According to r2SCAN+rVV10, cubic BiTe in Fm-3m has a crystal density of 8.40 g/cm3, an E_coh per atom of 2.60 eV/atom and a density of states at the Fermi level of 0.703 per eV per atom. In experiments on BiTe (tsumoite, hexagonal, P-3m1), the density is 8.16 g/cm³.
According to DFT (r2SCAN), cubic LiRhAl2(111) surface in Fm-3m has a surface energy σ of 1.37 J/m^2.
At the DFT (r2SCAN) level, monoclinic B7AsP6 in C2 shows a mean atomic volume of 11.9 Å³/atom.
At the DFT (r2SCAN) level, Ni3Pt7 in R-3m shows a crystal density of 18.05 g/cm3, an energy above the convex hull of competing phases of 46 meV/atom, an E_coh per atom of 5.44 eV/atom and a density of states at the Fermi level of 0.89 per eV per atom.
According to DFT (LDA), tetragonal Sr10Mg21Ge15 in I4/m has a crystal density of 3.88 g/cm3, an energy above the convex hull of competing phases of 29 meV/atom and a density of states at the Fermi level of 0.20 per eV per atom.
At the hybrid DFT (HSE06) level, orthorhombic SmDyAl2O6 in Pmn21 (remark: 4f levels left out) shows a theoretical direct gap Eg^dir of 6.89 eV.
At the DFT (r2SCAN) level, the (101) surface of Ta3MoNi2 in Fmm2 (no spin) shows a surface energy σ of 2.93 J/m^2.
At the hybrid DFT (HSE06) level, cubic Cd30SiSe32 in P-43m shows a theoretical bandgap of 1.41 eV.
According to DFT (r2SCAN), orthorhombic HfRh(010) surface in Cmcm has a surface energy σ of 1.67 J/m^2.
At the DFT (r2SCAN) level, orthorhombic Zr3NbN4 in Cmmm shows an E_form of -1.73 eV/atom.
According to DFT (r2SCAN), the (10-12) surface of YPt4B in P6/mmm has a surface energy σ of 1.64 J/m^2.
According to DFT (r2SCAN), LiCuAl in P3m1 has a crystal density of 4.14 g/cm3, an E_coh per atom of 3.20 eV/atom and a density of states at the Fermi level of 0.164 per eV per atom.
According to DFT (r2SCAN), hexagonal Hf23Sn12 in P-62m (treated as non-magnetic) has a mean atomic volume of 21.7 Å³/atom.
According to DFT (r2SCAN), monoclinic Cs2GaAlSe4 in C2 has a crystal density of 4.03 g/cm3, an energy above the convex hull of competing phases of 8 meV/atom and an E_coh per atom of 3.52 eV/atom.
At the hybrid DFT (HSE06) level, GeP2N4 in Pna21 shows a theoretical direct gap Eg^dir of 4.27 eV and a theoretical band gap with SOC of 4.09 eV.
According to r2SCAN+rVV10, triclinic Tl5Cu4Sc10S20(-123) surface in P-1 has a work function of 5.05 eV.
According to DFT (r2SCAN), orthorhombic Os2IrP6 in Pnnm has an E_form of -0.61 eV/atom.
At the DFT (r2SCAN) level, Ti3Sn2C2 in R-3m shows a net magnetization of 0.00 μB/atom.
At the DFT (r2SCAN) level, rhombohedral Nd3Pt2 in R-3 shows an elastic shear modulus of 13 GPa and a Young's modulus E of 37 GPa.
At the r2SCAN+rVV10 level, CrTaO4 in I41md shows an elastic shear modulus of 113 GPa and a Young's modulus E of 294 GPa. Measurements on CrTaO4 (alloy, P42/mnm) find a shear modulus of 107 GPa and a Young's modulus of 268 GPa.
At the DFT (r2SCAN) level, Co7IrPt24 in Pm-3m shows a bulk modulus of 250 GPa.
According to DFT (r2SCAN), cubic Mg2SiO4 in Fd-3m has a mean atomic volume of 9.3 Å³/atom. In the lab, it shows a volume of 9.36 Å³/atom (diffraction).
At the DFT (r2SCAN) level, rhombohedral Sc2Hf2CN3 in R-3m shows a crystal density of 8.85 g/cm3, an energy above the convex hull of competing phases of 49 meV/atom, an E_coh per atom of 7.20 eV/atom and a density of states at the Fermi level of 0.15 per eV per atom.
At the DFT (r2SCAN) level, tetragonal Rh4CuIn5(310) surface in P4/m (remark: on (310), next to Rh) shows a H2 dissociation barrier relative to the adsorbed molecule at the r2SCAN level of 0.02 eV, a r2SCAN saddle-point energy for H2 dissociation of -0.42 eV and a r2SCAN dissociative adsorption energy of H2 (adjacent fragments) of -0.68 eV.